How well do first-principles methods describe Mn2Hg5 (P4/mbm)?

Formation energy
- calculated, r²SCAN: 0.026 eV/atom
- measured: -32.2 kJ/mol, or -0.0477 eV/atom (formation enthalpy)
- measured: -9.19 kJ/mol, or -0.0136 eV/atom (formation enthalpy)

Lattice constant a
- calculated, r²SCAN: 9.91 Å
- measured: 9.758 Å

Density
- calculated, r²SCAN: 12.55 g/cm³
- measured: 12.85 g/cm³ (Mn2Hg5 type)
- measured: 12.823 g/cm³ (specific gravity, pressed amalgam residue)
- measured: 13 g/cm³ (Mn2Hg5 type, X-ray density from lattice parameters)

Volume
- calculated, MACE-MPA-0 (machine-learned potential): 22.03 Å³/atom
- calculated, r²SCAN: 20.94 Å³/atom
- calculated, PBEsol: 19.61 Å³/atom
- measured: 20.39 Å³/atom (diffraction)

Lattice constant c
- calculated, r²SCAN: 3 Å
- measured: 3 Å (tetragonal)
- measured: 2.998 Å